Computed values

PbSnTe₂ in R3̄m, rhombohedral by MACE-MPA-0 (machine-learned potential) => lowest zone-center optical phonon frequency (negative if imaginary) 25.62 cm⁻¹
Cu2PbGeSe4 in I-4, -4.5% biaxial strain in the (001) plane, other dimensions held by PBE => mean nearest-neighbour (NN) spacing 2.454 Å, distance from copper to the closest atom in its first coordination shell 2.393 Å, longest Cu–neighbour distance in the first coordination sphere 2.405 Å
La2WO6 in Ccce by PBEsol => volume per atom 14.6 Å³ per atom [experimental value: La2WO6 (Pmn21): volume = 15.04 Å³/atom (298 K, diffraction)]
NaAgCl2 in Amm2 by PBEsol => a 3.769 Å, lattice parameter b 3.586 Å, lattice parameter c 12.99 Å, theoretical density 3.816 g/cc, mean nearest-neighbour (NN) spacing 2.621 Å
TaNbO5 in C2/m, -3.6% uniaxial strain along [010] by r²SCAN (remark: doubtful) => strain energy Es 24.60 meV/atom
fcc Al, at 4.5 GPa by PBE => volume per atom 15.6 Å³ per atom [experimental value: Al (Fm-3m) at ambient pressure: volume = 16.41 Å³/atom (diffraction)]
TaScN₂F₂ in P4̄m2, tetragonal by GW (G₀W₀@PBE) => calculated band gap Eg 3.81 eV
ordered GeS₀.₅Se₀.₅ in P4/mmm, tetragonal by LDA => formation energy -0.33 eV atom⁻¹